Q: What does SevenNet-0 (machine-learned potential) give for MnCo3 (space group R-3m)?
A: The volume is 10.5 Å³/atom.

Q: What does BEEF-vdW give for CoCu3 (space group Pm-3m, No. 221) (parallel spin alignment)?
A: The volume is 12.0 Å³/atom.

Task: estimate the MACE-MPA-0 (machine-learned potential) result for In5Ga2Sb7 (space group R3m, No. 160).
Answer: volume 34.3 Å³/atom

Q: What does DFT-LDA give for Kr (space group Im-3m) (at 3 GPa)?
A: The volume is 31.0 Å³/atom.

Q: What does r2SCAN+rVV10 give for MnVSe3 (space group P21/m) (+1.5% biaxial strain in the (001) plane)?
A: The volume is 20.7 Å³/atom.

Task: estimate the DFT-LDA result for Hf2CN (space group P4/nmm, No. 129).
Answer: volume 11.6 Å³/atom

Q: What does GGA-PBEsol give for Cu2ZnSnS4 (space group C2, No. 5)?
A: The volume is 19.4 Å³/atom.
As measured, Cu2ZnSnS4 (I-4) has a volume of 20.02 Å³/atom (293 K, diffraction).

Q: What does GGA-PBEsol give for NaTlGeF6 (space group F-43m, No. 216)?
A: The volume is 15.8 Å³/atom.

Task: estimate the HSE result for Fe6AlGaSi4 (space group P6/mmm, No. 191) (remark: doubtful).
Answer: volume 14.0 Å³/atom

Q: What does SevenNet-l3i5 (machine-learned potential) give for BaCa5O6 (space group C2/m, No. 12) (+3% biaxial strain parallel to (001))?
A: The volume is 16.2 Å³/atom.

Task: estimate the PET-MAD-S 1.6 (machine-learned potential) result for post-aragonite CaCO3 (space group Pmmn).
Answer: volume 10.6 Å³/atom
In the lab, CaCO3 (R-3c) shows a volume of 12.27 Å³/atom (diffraction).

Task: estimate the SevenNet-0+D3(BJ) (machine-learned potential) result for CAl4Cl6O (space group R3m, No. 160).
Answer: volume 25.4 Å³/atom

Task: estimate the r²SCAN result for Al7N2P2Sb3 (space group R3m, No. 160).
Answer: volume 20.9 Å³/atom

Task: estimate the HISS result for CaYPt2Ga (space group Imm2, No. 44).
Answer: volume 20.9 Å³/atom

Task: estimate the MS2 result for BaSrCa4P2Sb2 (space group I4mm, No. 107).
Answer: volume 36.4 Å³/atom

Task: estimate the GGA-PBEsol result for Cu2SnTe3 (space group Imm2, No. 44) (at 2 GPa).
Answer: volume 27.0 Å³/atom

Q: What does SCAN+rVV10 give for C3H12AlN (space group R3m, No. 160) (at 3 GPa)?
A: The volume is 7.7 Å³/atom.

Q: What does HSE give for Hf4Ru5Zn (space group P4/mmm, No. 123) (at 5 GPa)?
A: The volume is 15.8 Å³/atom.

Q: What does PET-OMat-S (machine-learned potential) give for Na2ScRuO6 (space group P4/mmm, No. 123) (P4/mmm configuration, 33% heteroatomic pairs)?
A: The volume is 12.7 Å³/atom.

Task: estimate the HSE result for Zn7PbSe7Te (space group P3m1, No. 156).
Answer: volume 25.5 Å³/atom

Q: What does r²SCAN give for CdZnO2 (space group P3m1)?
A: The volume is 14.1 Å³/atom.

Task: estimate the rVV10 result for C8H8O2Te2 (space group P-1, No. 2) (at 3 GPa).
Answer: volume 10.0 Å³/atom

Task: estimate the HSE result for CaCuAsF (space group P4/nmm, No. 129) (under uniaxial strain of -1% in the [100] direction).
Answer: volume 16.6 Å³/atom

Task: estimate the PET-OMAD-S (machine-learned potential) result for Y5N (space group R-3m) (-2.25% uniaxial strain along [1-100]).
Answer: volume 25.1 Å³/atom